{"compound": "ordered Ta0.5Nb0.5P", "space_group": "P-6m2", "method": "PET-OMat-S (machine-learned potential)", "volume per atom [Å3/atom]": 16.1}
{"compound": "Y2Sc5GaN8", "space_group": "P4/mmm", "system": "-2% biaxial strain in the (001) plane", "method": "PBEsol", "cell parameter a [Å]": 4.496, "c-axis length [Å]": 9.108, "crystal density [g/cm³]": 5.270, "average nearest-neighbour interatomic distance [Å]": 2.228, "distance from scandium to the closest atom in its first coordination shell [Å]": 2.217, "maximum distance from Sc to its first-shell neighbors [Å]": 2.303}
{"compound": "Co", "space_group": "Fm-3m", "method": "optB88-vdW", "C12 [GPa]": 178.2, "C44 [GPa]": 142.2, "highest spin magnetic moment among all atomic sites [Bohr magnetons]": 1.633, "measured": "C12 160 GPa (298 K), C44 92 GPa (298 K); Co (cubic close-packed (fcc), nanocrystalline, Fm-3m): ordered moment 1.8 μB (film, 21.6 nm, for Co, 300 K, SQUID magnetometry)"}
{"compound": "MgI2O6", "space_group": "P3", "method": "GLLB-SC", "calculated band gap [eV]": 5.36}
{"compound": "In3AlP4", "space_group": "P-43m", "method": "GW (G₀W₀@PBEsol)", "calculated minimum direct band gap [eV]": 1.730, "measured": "In3AlP4 (alloy, P63mc): band gap 2.05 eV (nanostructure, 300 K, cathodoluminescence)"}
{"compound": "K2NaGaAs2", "space_group": "Ibam", "method": "PBE", "cell parameter a [Å]": 6.801, "lattice parameter b [Å]": 15.04, "c-axis length [Å]": 6.648, "crystal density [g/cm³]": 3.132, "average nearest-neighbour interatomic distance [Å]": 2.896, "measured": "a = 6.733, b = 14.809, c = 6.574 Å (diffraction, on the paper's own axes), density 3.25 g/cm³ (X-ray density)"}
{"compound": "As1 Ba2 O6 Ta1", "space_group": "Fm-3m", "method": "LDA", "remark": "doubtful", "lowest zone-center optical phonon frequency (negative if imaginary) [cm^-1]": -124.5}
{"compound": "strontium titanium lead oxide (Sr2TiPbO6)", "space_group": "I4/m", "method": "PBE+U", "remark": "doubtful", "harmonic mean of the directional hole effective masses [m_e]": 2.575}